Calculated properties

[PBE+D3(BJ)] orthorhombic Se2Si (Ibam), -1.2% uniaxial strain parallel to [001]: lattice constant c = 5.770 Å, density = 3.872 g/cm³, mean distance to the nearest neighbour = 2.295 Å, shortest distance from Se to its first shell of neighbours = 2.295 Å, longest distance from Se to its first shell of neighbours = 2.295 Å, mean transverse strain = 0.155 % [expt.: Se2Si (Ibam): c = 5.81 Å (quoted from Pearson's Handbook, on the paper's own axes); unstrained Se2Si (Ibam): density 3.65 g/cm³]